[SevenNet-l3i5 (machine-learned potential)] AlCdPTe (space group R3m, no. 160): volume = 27 Å³/atom
[DFT-LDA] Sc5Sb4Se (space group I4/m), +1.5% uniaxial strain along [100]: density of states within about 0.2 eV of the Fermi level = 0.296 states/eV per atom
[MGGAC] C14H8S2 (space group P21/c, no. 14), at 4 GPa: mean electron effective mass = 1.52 m_e
[AM05] MoCs3O3H3 (space group R3, no. 146), on the lattice of Cs3MoO3F3 (remark: doubtful): hole mass (harmonic mean over directions) = 8.997 m_e
[r²SCAN] Cs2GeCl3Br (space group I4mm, no. 107): volume = 35 Å³/atom
[GGA-PBEsol] Co2Ti (space group Cmmm, no. 65): theoretical band gap = 0.0 eV
[PET-OMAD-S (machine-learned potential)] Bi2Zr3P (space group Cmcm, no. 63) (remark: without LO-TO splitting): highest zone-center phonon frequency = 325 cm-1
[SevenNet-l3i5 (machine-learned potential)] CuSiF6 (space group P-31c, no. 163): formation energy = -2.5 eV/atom
[HSE] LaNaCs2F6 (space group I4/m, no. 87), on the lattice of Rb2NaLaF6: mean electron effective mass = 0.45 m_e
[HSE] TiHfO4 (space group P212121, no. 19): theoretical band gap = 4.2 eV; vs observed: TiHfO4 (orthorhombic, Pbcn): optical gap 3.42 eV (nanostructure, nanocrystalline sputtered film, allowed indirect transition, optical transmission)
[GGA-PBEsol] PtFe3 (space group P4/mmm, no. 123): net magnetic moment = 2.2 μB/atom; vs observed: PtFe3 (Cu3Au (L1_2) type, ordered, Pm-3m): saturation moment per atom 2.2 μB (extrapolated to 0 K, magnetization)
[PBEsol+DMFT] Pt2PdSi2 (space group P4/mbm): largest lasting moment of a d shell in the paramagnet = 0.006 μB, largest instantaneous moment of a d shell = 0.671 μB, mass enhancement of the quasiparticles = 1.005
[HSE] TaAsSe (space group P4/nmm, no. 129), on the lattice of UAsSe: theoretical band gap = 0.0 eV
[r²SCAN] In3AlRh2Cu2Fe4Hf4 (space group Fmm2, no. 42), +1% biaxial strain in the (001) plane, other dimensions held (remark: doubtful): net magnetic moment = 0.2 μB/atom
[SG4] PbZnTe2 (space group P4/mmm, no. 123): formation energy = -0.1 eV/atom
[HSEsol] La3Au2Sn4 (space group C2/m): density of states within about 0.2 eV of the Fermi level = 0.413 states/eV per atom
[r²SCAN] GaCrCu2O4 (space group P-3m1, no. 164), spins parallel: theoretical band gap = 1.4 eV; vs observed: CuGa0.5Cr0.5O2 (alloy, rhombohedral delafossite, R-3m): band gap 2.79 eV (film, 300 K, UV-Vis transmittance)
[HSE] Ni2La2O7 (space group Fd-3m, no. 227): Poisson's ratio (Hill average) = 0.290, longitudinal speed of sound in a polycrystal = 6.875 km/s, transverse speed of sound in a polycrystal = 3.738 km/s, elastic Debye temperature = 543.4 K
[DFT-LDA] TaSi2 (space group Cmcm, no. 63): volume = 15 Å³/atom; vs observed: TaSi2 (P6422): volume 14.47 Å³/atom (diffraction)
[r²SCAN] Fe3Co2Pt6Ni (space group Amm2): density of states within about 0.4 eV of the Fermi level = 0.688 states/eV per atom, spin polarisation near the Fermi level = -54.65 %, largest spin moment on one atom = 3.289 μB
[r²SCAN+rVV10] In8CuCoNi2 (space group P422, no. 89): volume = 18 Å³/atom
[rev-vdW-DF2] alpha-KrF2, at 2 GPa: mean electron effective mass = 0.94 m_e
[PBEsol+DMFT] Pt2FeCr (space group C2/m, no. 12): largest lasting moment of a d shell in the paramagnet = 2.145 μB, largest instantaneous moment of a d shell = 2.572 μB
[PBEsol+SOC] AlNaSSe (space group R3m, no. 160): mean electron effective mass = 0.38 m_e